Benchmark for KV2O4(IO3)3 (Ima2)

### Volume
| source | value | notes |
|---|---|---|
| DFT-PBEsol | 14.53 Å³/atom | calculated |
| DFT-PBE | 16.04 Å³/atom | calculated |
| hybrid DFT (HSE06) | 15.54 Å³/atom | calculated |
| PBE0 | 15.51 Å³/atom | calculated |
| BEEF-vdW | 16.46 Å³/atom | calculated |
| r2SCAN+rVV10 | 14.55 Å³/atom | calculated |
| r2SCAN0 | 14.95 Å³/atom | calculated |
| vdW-DF3-opt2 | 14.57 Å³/atom | calculated |
| SCAN | 14.8 Å³/atom | calculated |
| PBE+U | 16 Å³/atom | calculated |
| rev-vdW-DF2 | 14.76 Å³/atom | calculated |
| DFT (LDA) | 13.61 Å³/atom | calculated |
| revPBE | 18.3 Å³/atom | calculated |
| DFT (r2SCAN) | 15.1 Å³/atom | calculated |
| lab | 15.30 Å³/atom | 293 K, diffraction |